How well do first-principles methods describe C2H3N5O2 (P21/c)?

### Volume
| source | value | notes |
|---|---|---|
| r²SCAN+rVV10 | 9.92 Å³/atom | calculated |
| measured | 10.71 Å³/atom | 200 K, diffraction |